First-principles data

DFT-r2SCAN predicts that a substitutional Bi impurity at the Ge site (BiGe) (8-fold site) in orthorhombic La2ScRh4Ge3 (space group C222) (substituted fraction x = 1/9) has a density of states within about 0.4 eV of the Fermi level of 0.549 states/eV per atom.
GFN1-xTB (tight binding) gives monoclinic InB4P5 (space group Cm) a density of states within about 0.4 eV of the Fermi level of 0.020 states/eV per atom.
r2SCAN+SOC predicts that rhombohedral Ca3Rh8In (space group R3m) has a density of states within about 0.4 eV of the Fermi level of 0.935 states/eV per atom.
DFT-r2SCAN gives a neutral vacancy on the S sublattice (VS) in a sheet of GeS (32-atom host supercell) (remark: doubtful) an ionization potential of 6.0 eV.
Measurements on Zn2SnO4 (Fd-3m) find an electron affinity of 4.33 eV. SCAN+rVV10 gives an orthorhombic Zn2SnO4(110) slab (space group Cmmm) (film 14.4 angstroms in thickness) an electron affinity of 4.9 eV.
DFT-r2SCAN gives rhombohedral CaAlGaB2O7 (space group R3c) an energy of formation of -2.8 eV per atom.
DFT-HSE06 gives a tetragonal Y4RuNi3(110) slab (space group P4/mmm) (film 7.1 angstroms in thickness) a calculated band gap of 0.0 eV.
DFT-PBEsol gives an orthorhombic TiRh2(001) slab (space group Pnma) (film 15.6 angstroms in thickness) a work function of 4.4 eV.
r2SCAN+SOC predicts that a substitutional vanadium impurity at the Mo site (site 1 of 8) in triclinic Ta3WMo8 (space group P1) (substituted fraction x = 1/16) has a density of states within about 0.4 eV of the Fermi level of 0.473 states/eV per atom.
PET-OMat-S (machine-learned potential) gives orthorhombic RuCoAl (space group Cmcm) a volume of 13 Å³ per atom.
rev-vdW-DF2 predicts that triclinic SnSi3As4S4 (space group P1) has an energy of formation of -0.3 eV per atom.
When bulk CePtSi (I41md) is measured, the band gap is 0 eV (a metal, no gap). GAM gives the (100) surface of CePtSi (space group I41md) (6.1 Å film) a calculated band gap of 0.0 eV.
DFT-r2SCAN predicts that a substitutional As impurity at the S site (AsS) in monoclinic MgCu2SiS2Se2 (space group C2) (substituted fraction x = 1/8) has a substitution energy of 1.9 eV.
DFT-PBEsol predicts that an orthorhombic Zr2TiN(100) slab (space group Immm) (film 9.9 angstroms in thickness) has a work function of 2.9 eV.
DFT-HSE06 gives the (010) surface of SrPtCuAl5 (space group Imm2) (18.2 Å film) a density of states within about 0.2 eV of the Fermi level of 0.247 states/eV per atom.
r2SCAN-L gives a substitutional Al impurity at the Nb site (AlNb) in trigonal Nb2C (space group P-3m1) (substituted fraction x = 1/18) (remark: doubtful: it includes the strain energy of another functional's geometry) a substitution energy of 1.2 eV.
DFT-PBEsol predicts that a substitutional Hf impurity at the Zr site (HfZr) in half-Heusler ZrRhSb (substituted fraction x = 1/8) has a calculated widest gap near the Fermi level of 1.215 eV and a calculated gap between filled and empty levels of 1.215 eV.
DFT-r2SCAN predicts that La2Au6Al (space group P-3m1) has a calculated band gap of 0.0 eV.
optB86b-vdW predicts that a substitutional N impurity at the C site (NC) (next to 1 Hf, 2 Nb and 3 Ta) in monoclinic Hf2Ta3Nb3C8 (space group C2/m) (12.5% N substitution) has a density of states within about 0.4 eV of the Fermi level of 0.297 states/eV per atom.
DFT-HSE06 predicts that a (10-10) slab of MgIr2Sn2 (thickness t ≈ 12 Å (ordered-cell indices), Ru substitution at the outermost Ir sites) has a density of states within about 0.2 eV of the Fermi level of 0.373 states/eV per atom.
DFT-PBEsol gives a tetragonal CuGa2AsTe2(100) slab (space group I-4m2) (film 6.2 angstroms in thickness) (remark: doubtful) a work function of 4.6 eV.
In experiments on undoped Zn2BiVO6 (P-1), the band gap is 2.4 eV (powder, diffuse reflectance). DFT-HSE06 predicts that a substitutional Cd impurity at the Bi site (Cd_Bi) in triclinic Zn2BiVO6 (space group P-1) (substituted fraction x = 1/4) has a calculated widest gap near the Fermi level of 2.207 eV, a calculated gap between filled and empty levels of 1.907 eV, a net spin moment of the cell of 1 μB and a largest spin moment on one atom of 0.844 μB.
HSE12s gives orthorhombic Si4C3Ge (space group Pmn21) a density of states within about 0.4 eV of the Fermi level of 0.100 states/eV per atom.
DFT-PBEsol predicts that a substitutional Ca impurity at the Pu site (CaPu) in trigonal PuNiGa (space group P31m) (substituted fraction x = 1/9) (remark: not the ground state) has a density of states within about 0.4 eV of the Fermi level of 2.032 states/eV per atom, a spin polarisation near the Fermi level of 70.94 %, a net spin moment of the cell of 39.88 μB and a largest spin moment on one atom of 4.589 μB.